DFT results

With r²SCAN+D3(BJ), we obtain for HfS<sub>4</sub>Se<sub>2</sub>Zr<sub>2</sub> (space group P-3m1, no. 164) a volume of 23.4 Å³/atom.
With r2SCAN, we obtain for AuBiF<sub>6</sub> (space group Fm-3m, no. 225) an average DOS within approximately ±0.2 eV of the Fermi level of 0.440 states/eV per atom.
With r2SCAN, we obtain for B2 TiCo (space group Pm-3m) a net magnetization of 0.45 μB per atom.
With PBEsol, we obtain for CoPd2NiGe8 (space group C2) a ΔH<sub>f</sub> of -0.25 eV atom⁻¹.
Calculations on Au<sub>2</sub>HgSSe<sub>3</sub>Sn (space group Cm, no. 8) with rev-vdW-DF2 (remark: doubtful: it includes the strain energy of another functional's geometry) yield a ΔH<sub>f</sub> of -0.10 eV atom⁻¹.
With optB88-vdW, we obtain for MoNbPt<sub>2</sub>Si<sub>6</sub>W (space group P1, no. 1) (ordered P1 structure with 100% unlike-atom pairs) (remark: doubtful: the average over energy may be far from the value at the Fermi level itself, and can even change the other way) an average DOS within approximately ±0.4 eV of the Fermi level of 0.474 states/eV per atom.
Calculations on NiO<sub>3</sub>Pt (space group R-3, no. 148) with TPSS yield a highest spin magnetic moment among all atomic sites of 1.499 Bohr magnetons.
Calculations on S<sub>4</sub>Sn<sub>3</sub>Te<sub>2</sub> (space group P3m1, no. 156) with HSE06+D3(BJ) yield an average DOS within approximately ±0.2 eV of the Fermi level of 0.149 states/eV per atom.
With r2SCAN, we obtain for Nb8Mo (space group I4/mmm) an a of 9.867 angstrom, a lattice constant c of 3.273 angstrom, a ρ of 8.746 g/cm³ and an average nearest-neighbour interatomic distance of 2.818 angstrom.
With HSE06, we obtain for Hf3Pt2NiSi3 (space group P3m1) (remark: doubtful: it includes the strain energy of another functional's geometry) a ΔH<sub>f</sub> of -1.07 eV atom⁻¹.
Calculations on Cd2Mg6S5Te3 (space group P3m1) (-0.5% biaxial strain in the (0001) plane) with HSE06 yield a volume of 26.9 Å³/atom.
With r2SCAN, we obtain for CCr<sub>2</sub>N<sub>2</sub>Ta (space group P3m1, no. 156) a ρ of 9.820 g/cm³, an average nearest-neighbour interatomic distance of 2.071 angstrom, an a of 2.805 angstrom, a lattice constant c of 8.064 angstrom and an average Cr-site bond length (6 nearest neighbors) of 2.049 angstrom.
Calculations on C<sub>4</sub>HfMoNb<sub>2</sub> (space group C2/m, no. 12) (+1.5% [001] uniaxial strain) with HSE06 yield an average DOS within approximately ±0.2 eV of the Fermi level of 0.294 states/eV per atom.
With HSE06, we obtain for MgLa2TiO6 (space group R-3) a theoretical energy gap of 5.02 eV.
With HSE06, we obtain for high-temperature BaO<sub>3</sub>Si (under biaxial strain of +2.4% in the (001) plane, other dimensions fixed) a threshold energy for strong absorption (10 per micrometer) of 7.320 eV, a reflectivity at 589 nm of 6.064 %, a refractive index at 589 nm of 1.653, an Im(ñ) at 589 nm of 0.000, a refractive index at 193 nm of 1.896 and an Im(ñ) at 193 nm of 0.008. Experiment gives unstrained BaO3Si (P212121) a refractive index of 1.67.
With r²SCAN+rVV10, we obtain for Au<sub>4</sub>InSbSn<sub>2</sub> (space group Pmm2, no. 25) a ΔH<sub>f</sub> of -0.10 eV atom⁻¹.
With HISS, we obtain for Mo<sub>2</sub>Te<sub>6</sub>W (space group C2/m, no. 12) ((001) biaxial strain, ε = +1.2%) a theoretical energy gap of 0.00 eV.
Calculations on Sc<sub>3</sub>Sn (space group Pm-3m, no. 221) with LDA yield a bulk modulus K of 77 GPa.
Calculations on Se<sub>8</sub>SnTl<sub>4</sub> (space group R3m, no. 160) (-2.25% [0001] uniaxial strain) with SCAN+rVV10 yield a strain energy per atom of 2.545 meV per atom and a uniaxial stress (+ tensile, − compressive) of -1.227 GPa.
With optB88-vdW, we obtain for AgCa<sub>2</sub>Ga<sub>4</sub>Pd<sub>3</sub> (space group P-4m2, no. 115) (remark: doubtful: it includes the strain energy of another functional's geometry) a ΔH<sub>f</sub> of -0.62 eV atom⁻¹.
With HSE06+D3, we obtain for At<sub>2</sub>HLa (space group R3m, no. 160) an elastic stiffness c33 of 18.14 GPa, an elastic stiffness c44 of 3.60 GPa and a ν<sub>H</sub> of 0.243.
With PET-OMat-S (machine-learned potential), we obtain for CoMnNi4 (space group Pm) a volume of 11.1 Å³/atom.
Calculations on CsK3S2 (space group P-4m2) with vdW-DF-C09 yield a theoretical direct band gap of 2.198 eV.
Calculations on CoNiPd<sub>2</sub>Si<sub>4</sub> (space group Pm, no. 6) with r2SCAN yield a ΔH<sub>f</sub> of -0.44 eV atom⁻¹.
With SCAN, we obtain for Ca<sub>2</sub>CdO<sub>6</sub>Se (space group Fm-3m, no. 225) a m<sub>e</sub>* of 0.26 m_e.
With MS-B86bl, we obtain for Mo<sub>6</sub>NbW (space group P4/mmm, no. 123) a volume of 15.8 Å³/atom.
With PET-OMat-S (machine-learned potential), we obtain for CaINSr (space group R3m, no. 160) (remark: without LO-TO splitting) a highest Γ-point phonon frequency of 350 cm^-1.
With PET-OMat-S (machine-learned potential), we obtain for InRh<sub>4</sub>Sc<sub>2</sub>Zn (space group R-3m, no. 166) an elastic stiffness c44 of 60.43 GPa, a ν<sub>H</sub> of 0.306, a polycrystalline longitudinal sound velocity of 5.110 km s⁻¹, an aggregate shear-wave velocity V<sub>S</sub> of 2.702 km s⁻¹ and a θ<sub>D</sub> from elastic constants of 356.8 K.
With MACE-MPA-0 (machine-learned potential), we obtain for Cu<sub>3</sub>NiRu<sub>5</sub> (space group Imm2, no. 44) a volume of 12.9 Å³/atom.
With HSE06+D3, we obtain for C<sub>11</sub>H<sub>8</sub>BrN<sub>3</sub>O (space group P-1, no. 2) (pressure: 4 GPa) a volume of 9.0 Å³/atom. In the lab, C11H8BrN3O (P-1) at ambient pressure shows a volume of 11.07 Å³/atom (298 K, diffraction).
With PBEsol, we obtain for InTiZn (space group P6<sub>3</sub>/mmc, no. 194) a ΔH<sub>f</sub> of -0.15 eV atom⁻¹.
With rVV10, we obtain for CH<sub>2</sub>ClI (space group Pna2<sub>1</sub>, no. 33) ((001) biaxial strain, ε = +0.5%) a m<sub>e</sub>* of 1.22 m_e.